Computed values

We ran PBEsol on LiLaHfTiO6 (F-43m) and found that its volume is 12.3 Å³ per atom.

We ran r2SCAN on HfZr<sub>2</sub>TiO<sub>8</sub> (Cmm2) (biaxially strained by -3% in the (001) plane) and found that its volume is 11.7 Å³ per atom.

When beta-moly disilicide is calculated with BLYP, the volume is 14.3 Å³ per atom. When MoSi2 (I4/mmm) is measured, the volume is 13.42 Å³/atom (diffraction).

We ran r2SCAN+D3(BJ) on HfSSe (R3m) ([1-100] axis strained uniaxially by +2.4%) and found that its volume is 23.8 Å³ per atom.